Simulation summary

According to DFT (PBEsol), NbO2 (niobium dioxide) (space group #81) has a volume of 15.1 Å³ per atom. When NbO2 (I41/a) is measured, the volume is 11.59 Å³/atom (diffraction).
According to r2SCAN+rVV10, NbSeF2 (space group P4/mmm) has a volume of 19.7 Å³ per atom.
At the r2SCAN+rVV10 level, CrGeI4 (space group #10) shows a volume of 34.1 Å³ per atom.
According to r2SCAN meta-GGA, ErFe3N4 (space group #4) has a volume of 12.2 Å³ per atom.
At the r2SCAN meta-GGA level, Zr3MoN5 (space group #81) shows a volume of 12.6 Å³ per atom.
At the r2SCAN meta-GGA level, Si3O4 (space group #129) shows a volume of 18.6 Å³ per atom.
At the r2SCAN meta-GGA level, Ca3Ti3Cu4 (space group #59) shows a volume of 21.5 Å³ per atom.
According to r2SCAN meta-GGA, BeCrN2 (space group #160) has a volume of 7.6 Å³ per atom.